Calculated properties

Mn₂GeMoO₇ (Cm); PBE+U; largest on-site spin moment: 4.588 μB
CrAsS₄, nanosheet, biaxially strained in plane by +0.75%; DFT (r2SCAN) (remark: not the ground state); largest on-site spin moment: 2.988 μB; total energy per atom referenced to zero strain: 0.798 meV atom⁻¹; average in-plane stress σ2D (+ tensile, − compressive): 0.555 N/m
FePt₃Co₂ (Pmmm); DFT-PBE; largest on-site spin moment: 2.974 μB
MnCr₂O₄ (manganese chromite) (I4₁md), under biaxial strain of +3% in the (100) plane, other dimensions fixed; DFT-PBEsol; largest on-site spin moment: 4.275 μB; mean in-plane stress (negative in compression): 10.89 GPa
TiF₂ (titanium difluoride) (Fm3̄m); DFT-PBEsol; largest on-site spin moment: 1.420 μB
Mg₆MnZnO₈ (P4/mmm); DFT (r2SCAN); largest on-site spin moment: 4.500 μB
RbK₂FeO₃ (C2/m); PBE+U; largest on-site spin moment: 4.120 μB
CrSBr, sheet, -1.2% uniaxial strain in its plane, at right angles to a shortest lattice vector; PBEsol+U; largest on-site spin moment: 3.033 μB
Cd₂MnTe₃ (Cm), +3% uniaxial deformation along [010]; DFT (LDA); largest on-site spin moment: 4.564 μB
MnPS₃ (manganese phosphorus trisulfide) (C2/m); rev-vdW-DF2; largest on-site spin moment: 4.156 μB [expt.: ordered moment = 4.43 μB (for Mn, by neutron diffraction)]
CoCrSbO₆ (P4₂nm); PBE+U; largest on-site spin moment: 3.100 μB
K₃MoF₆ (potassium hexafluoromolybdate(III)) (Fm3̄m), P = 10 GPa; DFT-PBEsol (remark: doubtful); largest on-site spin moment: 1.535 μB
KCrO₂ (potassium chromite) (C2/m); LDA+U; largest on-site spin moment: 2.912 μB
EuCo₂Si₂ (I4/mmm), (001)-plane biaxial strain: -2%; DFT-PBE; largest on-site spin moment: 6.406 μB; total energy per atom referenced to zero strain: 9.316 meV atom⁻¹; mean in-plane stress (negative in compression): -4.874 GPa
diaboleite (H₄Pb₂CuO₄Cl₂), under biaxial strain of +2% in the (001) plane, other dimensions fixed; DFT-PBEsol; largest on-site spin moment: 0.606 μB; total energy per atom referenced to zero strain: 3.156 meV atom⁻¹; mean in-plane stress (negative in compression): 2.029 GPa
K2Fe3ZrF12 (R-3m); DFT (r2SCAN); largest on-site spin moment: 3.700 μB
perovskite potassium nickel trifluoride, +2.4% uniaxial deformation along [110], cell otherwise fixed; PBE+U; largest on-site spin moment: 1.823 μB [expt.: unstrained KNiF3 (perovskite, Pm-3m): ordered moment = 2.2 μB (for Ni)]
LiCo3O6 (C2/m), +2% biaxial strain in the (001) plane; vdW-DF-C09; largest on-site spin moment: 0.538 μB; total energy per atom referenced to zero strain: 9.530 meV atom⁻¹; mean in-plane stress (negative in compression): 7.681 GPa
K₂CrMnF₁₀ (Pmc2₁); PBE+U; largest on-site spin moment: 2.950 μB
ilmenite-type manganese metastannate; AM05; largest on-site spin moment: 4.411 μB
CsCoTlF₆ (Imma); DFT (r2SCAN); largest on-site spin moment: 2.760 μB
FeBi (Cmcm); DFT-PBE (remark: not the ground state); largest on-site spin moment: 2.354 μB
CeCu₂Ge₂ (I4/mmm); DFT-PBE; largest on-site spin moment: 0.597 μB [expt.: ordered moment = 0.74 μB (for Ce, incommensurate magnetic structure, neutron diffraction)]
MgFeTi2O6 (P1); PBE+U; largest on-site spin moment: 3.730 μB
MnO (manganese(II) oxide) (I4̄m2), (001)-plane biaxial strain: -1.5%; PBE+U; largest on-site spin moment: 4.414 μB [expt.: unstrained MnO (Fm-3m): ordered moment = 5 μB (for Mn, neutron diffraction)]
NaCrP2S7 (C2); DFT-PBE; largest on-site spin moment: 2.799 μB
perovskite rubidium manganese fluoride (Pm3̄m); DFT-PBEsol; largest on-site spin moment: 4.377 μB
RbNaMnO₃ (Cmcm); PBE+U; largest on-site spin moment: 2.980 μB
beta-manganese pyrovanadate (C2/m), +1.2% uniaxial deformation along [010]; vdW-DF; largest on-site spin moment: 4.389 μB; total energy per atom referenced to zero strain: 0.439 meV atom⁻¹; axial stress under uniaxial loading (tensile positive): 0.864 GPa [expt.: unstrained Mn2V2O7 (alpha, triclinic, P-1): ordered moment = 5.19 μB (single crystal, for Mn, 4 K, single-crystal neutron diffraction refinement)]
Na₄CuPdF₈ (P1̄), (100)-plane biaxial strain: -1.6%; DFT (r2SCAN); largest on-site spin moment: 0.761 μB
Ba₂FeNbO₆ (barium iron niobate) (P4/mmm); hybrid DFT (HSE06); largest on-site spin moment: 4.233 μB
LaCo₉In₂ (P4/mbm); DFT-PBE; largest on-site spin moment: 1.470 μB